Calculated properties

ordered Cs<sub>0.5</sub>Rb<sub>0.5</sub>AuTeSe<sub>2</sub> (space group #5), -0.5% strain applied along the [100] axis by SCAN => calculated band gap 1.30 eV
Sr<sub>4</sub>GeTeI<sub>2</sub> (space group #10) by DFT-PBEsol => K<sub>0</sub> 23 GPa
K<sub>2</sub>LuTlI<sub>6</sub> (space group #146) by DFT-r2SCAN => volume 46.7 Å³/atom
HfZr<sub>2</sub>S<sub>4</sub>Se<sub>2</sub> (space group #8) by r2SCAN+D3(BJ) => formation enthalpy -1.78 eV/atom
ordered LaNi<sub>4</sub>Si<sub>0.5</sub>Ge<sub>0.5</sub> (space group #71) by DFT-HSE06 => volume 14.3 Å³/atom
WN (space group #62) by DFT-r2SCAN => volume 10.2 Å³/atom; vs lab value: WN (P-6m2): volume = 10.23 Å³/atom (diffraction)
Zn2Al (space group Cmmm), on the lattice of Ag2Al by DFT-HSE06 => minimum optical phonon frequency ω<sub>min</sub> at the Γ point (imaginary modes negative) 50.56 1/cm
ZrNbAl6 (space group C2/m) by LAK => density of electronic states g(E) within roughly 0.2 eV on either side of the Fermi level 0.262 states/eV per atom
Al<sub>4</sub>SnAs<sub>2</sub>Se (space group #121) by GW (G₀W₀@HSE06) => calculated band gap 1.65 eV
Fe<sub>3</sub>GaSb<sub>2</sub> (space group #191) by DFT-r2SCAN => mass per unit volume 7.527 g/cm³, average nearest-neighbor distance ⟨d<sub>NN</sub>⟩ 2.645 Å, unit-cell parameter a 5.244 Å, lattice constant c 4.454 Å, ⟨d⟩ from the Sb site to its 9 NNs 2.804 Å
PtNiAl<sub>2</sub> (space group #225) by SevenNet-0 (machine-learned potential) => volume 13.4 Å³/atom
GeO2 (space group C2/m) by DFT-PBEsol => formation enthalpy -1.71 eV/atom; vs lab value: GeO2 (phase not stated): formation enthalpy = -580 kJ/mol (298 K)
γ′-TiCo<sub>3</sub>, +0.75% equibiaxial strain in (001) by MACE-MPA-0 (machine-learned potential) => volume 11.7 Å³/atom; vs lab value: unstrained TiCo3 (Pm-3m): volume = 11.38 Å³/atom (diffraction)
Cd<sub>3</sub>Be<sub>3</sub>S<sub>2</sub>Se<sub>4</sub> (space group #156) by vdW-DF3-opt1 => directional harmonic mean hole mass ⟨1/m<sub>h</sub>*⟩⁻¹ 0.472 mₑ
W<sub>3</sub>Ga (space group #223) by HSE12 => density of electronic states g(E) within roughly 0.2 eV on either side of the Fermi level 0.263 states/eV per atom
RhPtAs (space group F-43m) by vdW-DF3-opt1 => density of electronic states g(E) within roughly 0.2 eV on either side of the Fermi level 0.800 states/eV per atom, Fermi-surface average of v<sub>F</sub> 2.984 10⁵ m/s, elastic tensor component C<sub>11</sub> 186.1 GPa, elastic tensor component C<sub>12</sub> 200.0 GPa, elastic tensor component C<sub>44</sub> 49.09 GPa